* Bi2Fe4O9 [Pbam]: r2SCAN+rVV10 (remark: not the ground state) theoretical widest gap in the density of states around EF 0.873 eV, theoretical occupied-unoccupied gap 0.873 eV; vs lab value: band gap = 2.1 eV (approximate value)
* W3MoSe7Te [Pm]: optB88-vdW theoretical widest gap in the density of states around EF 0.863 eV, theoretical occupied-unoccupied gap 0.863 eV
* CsHPtF6 [C2], neutral interstitial F (F_i), supercell size: 36 atoms: r²SCAN theoretical widest gap in the density of states around EF 2.794 eV, theoretical occupied-unoccupied gap 0.000 eV
* fergusonite YNbO4: DD-RSH-CAM theoretical widest gap in the density of states around EF 6.619 eV, theoretical occupied-unoccupied gap 6.619 eV; vs lab value: band gap = 4.55 eV (monoclinic fergusonite, powder, UV-vis diffuse reflectance)
* Fr2AgSbCl6 [Fm-3m]: HSE06 theoretical widest gap in the density of states around EF 2.330 eV, theoretical occupied-unoccupied gap 2.330 eV
* Ge5Si11 [P3m1]: r²SCAN theoretical widest gap in the density of states around EF 0.494 eV, theoretical occupied-unoccupied gap 0.494 eV
* ScAgZrSe4 [Imma], substitutional Lu impurity at the Sc site (Lu_Sc), 1 out of 4: HSE06 theoretical widest gap in the density of states around EF 0.991 eV, theoretical occupied-unoccupied gap 0.991 eV
* Ta2O5 [Cmmm], substitutional Bi impurity at the Ta site (Bi_Ta), 8.33% Bi doping: r2SCAN+SOC theoretical widest gap in the density of states around EF 2.163 eV, theoretical occupied-unoccupied gap 2.163 eV; vs lab value: undoped Ta2O5 (phase not stated): band gap = 4.0 eV
* NaBaScSi2O7 [P21/m]: MN12-SX theoretical widest gap in the density of states around EF 5.835 eV, theoretical occupied-unoccupied gap 5.835 eV
* Li2ClBr [P-4m2]: LC-ωPBE theoretical widest gap in the density of states around EF 11.63 eV, theoretical occupied-unoccupied gap 11.63 eV
* ilmenite-type ZnSiO3 [R-3], substitutional Mg impurity at the Si site (Mg_Si), 1 out of 14: HSE06 theoretical widest gap in the density of states around EF 5.174 eV, theoretical occupied-unoccupied gap 0.000 eV, net spin magnetisation per cell 2 μ_B, maximum local spin moment 0.172 μ_B
* In2SnBr2I2 [P-1]: HSE06 theoretical widest gap in the density of states around EF 1.577 eV, theoretical occupied-unoccupied gap 1.577 eV
* CaSnO3 [R-3], substitutional Cu impurity at the Ca site (Cu_Ca), 1 out of 8: WC theoretical widest gap in the density of states around EF 1.918 eV, theoretical occupied-unoccupied gap 0.000 eV; vs lab value: undoped CaSnO3 (R-3): band gap = 4.4 eV (powder, optical absorption)
* Rb2HgO2 [I4/mmm], substitutional Se impurity at the O site (Se_O), 1 out of 18: LDA theoretical widest gap in the density of states around EF 1.997 eV, theoretical occupied-unoccupied gap 1.997 eV
* Cu2ZnSiSe4 [Pmn21], C substituting for Si, 1 in 4: DSH theoretical widest gap in the density of states around EF 1.815 eV, theoretical occupied-unoccupied gap 1.815 eV; vs lab value: undoped Cu2ZnSiSe4 (wurtz-stannite, Pmn21): band gap = 2.2 eV (indirect, E parallel to c, extrapolated to 0 K)
* Pd2SeS3 [P21], neutral Se vacancy (V_Se), supercell size: 24 atoms: HSE06 theoretical widest gap in the density of states around EF 0.778 eV, theoretical occupied-unoccupied gap 0.778 eV
* LiLuNiSn [F-43m]: HSE06 theoretical widest gap in the density of states around EF 0.530 eV, theoretical occupied-unoccupied gap 0.530 eV
* SrBiAsO5 [P-1]: MGGAC theoretical widest gap in the density of states around EF 4.056 eV, theoretical occupied-unoccupied gap 4.056 eV
* MgZn5SSe5 [Pm]: PBEsol theoretical widest gap in the density of states around EF 1.436 eV, theoretical occupied-unoccupied gap 1.436 eV
* SrBi2O4 [C2/m]: DD-r2SCANH theoretical widest gap in the density of states around EF 4.739 eV, theoretical occupied-unoccupied gap 4.739 eV
* Ag3PS4 [Pmn21], substitutional Cr impurity at the P site (Cr_P), 1 out of 4: BEEF-vdW theoretical widest gap in the density of states around EF 0.488 eV, theoretical occupied-unoccupied gap 0.000 eV; vs lab value: undoped Ag3PS4 (Pmn21): band gap = 2.43 eV (powder, diffuse reflectance)
* Mg4CdZnO6 [C2/m]: revPBE0 theoretical widest gap in the density of states around EF 4.963 eV, theoretical occupied-unoccupied gap 4.963 eV
* alpha′-Ga2S3 [Cc], substitutional Ge impurity at the Ga site (Ge_Ga) (site 2 of 2), 1 out of 12: HSE06 (remark: doubtful: a missing or small moment may come from starting with too little spin, or none) theoretical widest gap in the density of states around EF 1.448 eV, theoretical occupied-unoccupied gap 0.000 eV; vs lab value: undoped Ga2S3 (Cc): band gap = 3.2 eV
* TiPt4S10 [P-3m1]: HSE06+D3(BJ) theoretical widest gap in the density of states around EF 0.594 eV, theoretical occupied-unoccupied gap 0.594 eV